Simulation summary

Q: What does PBEsol give for CoPt3Cu2 (space group P3m1) (-4.5% biaxial strain in the (11-20) plane, other dimensions held) (remark: doubtful)?
A: The energy relative to the unstrained cell is 105.7 meV/atom.

Q: What does PBE give for TiSiO₄ (space group Pnc2) (-3% biaxial strain in the (001) plane)?
A: The volume is 8.8 Å³ per atom.

Task: estimate the PBE0 result for cubic perovskite TiSrO₃ (+1.6% biaxial strain in the (001) plane, other dimensions held).
Answer: calculated smallest direct gap 4.329 eV
When unstrained TiSrO3 (cubic perovskite, Pm-3m) is measured, the smallest direct gap is 3.75 eV.

Q: What does LDA give for CrTi₂Hf₂N₅ (space group Imm2) (remark: doubtful: it includes the strain energy of another functional's geometry)?
A: The energy of formation is -1.86 eV per atom.

Q: What does LDA give for Sn5Ge4Si (space group Cm) (remark: doubtful: it includes the strain energy of another functional's geometry)?
A: The energy of formation is 0.06 eV per atom.

Q: What does SevenNet-l3i5 (machine-learned potential) give for Al₃B₃N₅P (space group P3m1) (remark: doubtful: it includes the strain energy of another functional's geometry)?
A: The energy of formation is -0.65 eV per atom.

Task: estimate the PBE0@PBE result for Hf₅S₇Se₃ (space group P3m1).
Answer: calculated smallest direct gap 2.524 eV

Task: estimate the WC result for hexagonal close-packed Sn.
Answer: density of states within about 0.2 eV of the Fermi level 0.523 states/eV per atom

Q: What does PBEsol give for Li₂La (space group P6/mmm)?
A: The energy of formation is 0.13 eV per atom.

Task: estimate the PBEsol result for Hg₂AgN (space group P4/mmm).
Answer: volume 24.2 Å³ per atom

Task: estimate the PBEsol result for TlLaMg (space group P-62m) (+0.8% uniaxial strain along [11-20]) (remark: doubtful).
Answer: density of states within about 0.2 eV of the Fermi level 0.268 states/eV per atom

Task: estimate the PET-OMat-S (machine-learned potential) result for Sn₂Si₄CGe₅ (space group P3m1).
Answer: volume 22.3 Å³ per atom

Q: What does PET-MAD-S 1.6 (machine-learned potential) give for NbAlPb₂O₆ (space group Pmm2) (+1.5% biaxial strain in the (001) plane, other dimensions held)?
A: The energy relative to the unstrained cell is 6.541 meV/atom and the mean in-plane stress, positive in tension is 5.447 GPa.

Q: What does PET-OMAD-S (machine-learned potential) give for delta′-NbN (space group P6₃/mmc)?
A: The elastic constant C44 is 205.6 GPa, the Poisson's ratio (Hill average) is 0.239, the longitudinal speed of sound in a polycrystal is 8.200 km/s, the transverse speed of sound in a polycrystal is 4.803 km/s and the elastic Debye temperature is 720.0 K.
In the lab, NbN (hexagonal epsilon-NbN, P63/mmc) shows a Poisson's ratio of 0.272 (ceramic, 300 K, ultrasonic interferometry), a longitudinal speed of sound of 8.77 km/s (ceramic, 300 K, ultrasonic interferometry), a transverse speed of sound of 4.91 km/s (ceramic, 300 K, ultrasonic interferometry) and a Debye temperature of 738 K (ceramic, 300 K, from elastic constants, ultrasonic interferometry).

Q: What does PBEsol give for orthorhombic NbPO₅ (-1% uniaxial strain along [100])?
A: The lattice constant a is 11.22 Å, the lattice constant b is 5.385 Å, the lattice constant c is 6.758 Å, the density is 3.315 g/cm³, the mean distance to the nearest neighbour is 1.634 Å and the shortest distance from P to its first shell of neighbours is 1.526 Å.
Experiment gives NbPO5 (Pnma) a = 11.304, b = 5.316, c = 6.64 Å (diffraction, on the paper's own axes).

Q: What does MACE-MPA-0 (machine-learned potential) give for V2O2Se (space group I4/mmm)?
A: The lowest optical phonon at the zone centre (negative if imaginary) is -66.32 cm⁻¹.